Simulation summary

LDA run on Ge3Si3N8 in R3 finished: volume = 10.3 Å³/atom
rev-vdW-DF2 run on NiAsSe3 in C2/m finished: volume = 20.9 Å³/atom
rigid-ion Morse (force field) run on orthorhombic perovskite barium titanate (remark: doubtful) finished: volume = 12.8 Å³/atom; vs measured: volume = 12.85 Å³/atom (diffraction)
vdW-DF run on cubic perovskite PbSnO3 in Pm-3m, at 4 GPa finished: volume = 14.5 Å³/atom; vs measured: PbSnO3 (Fd-3m) at ambient pressure: volume = 15.39 Å³/atom (diffraction)
CHGNet 0.3.0 (machine-learned potential) run on ordered Ta0.25Nb0.75C in P-6m2, +2.4% (0001) biaxial strain finished: volume = 13.9 Å³/atom
PBE run on Si3Sb4 in P63/m finished: volume = 32.9 Å³/atom
PET-OMAD-S (machine-learned potential) run on Ga2InP3 in P3m1, -2.25% (0001) biaxial strain finished: volume = 21.1 Å³/atom
CHGNet 0.3.0 (machine-learned potential) run on Heusler TiFe2Sn, -1% (001) biaxial strain finished: volume = 13.8 Å³/atom; vs measured: unstrained TiFe2Sn (Fm-3m): volume = 14.01 Å³/atom (diffraction)
PET-OMat-S (machine-learned potential) run on Ga4In3Sb7 in R3m finished: volume = 32.8 Å³/atom
PET-OMat-S (machine-learned potential) run on Fe2PtNi in P2/m, -1.5% (001) biaxial strain finished: volume = 12.4 Å³/atom
MACE-MPA-0 (machine-learned potential) run on PdCrO2 in C2/m, -0.75% biaxial strain in the (010) plane finished: volume = 11.9 Å³/atom
PBE run on CuPt-ordered Ga0.5Al0.5As in R3m, +1.5% uniaxial deformation along [0001] finished: volume = 23.9 Å³/atom
PBEsol run on Fe7Ni in P-6m2 finished: volume = 9.9 Å³/atom
PBE run on Al3NSb2 in P3m1, -3.6% biaxial strain in the (0001) plane finished: volume = 21.9 Å³/atom
PET-OMat-S (machine-learned potential) run on 4H-zinc sulfide, initial space group P63mc, form 2 finished: volume = 20.2 Å³/atom; vs measured: volume = 19.81 Å³/atom (4-layer polytype, diffraction)
LDA run on dihafnium sulfide (Hf2S) in P63/mmc finished: volume = 18.4 Å³/atom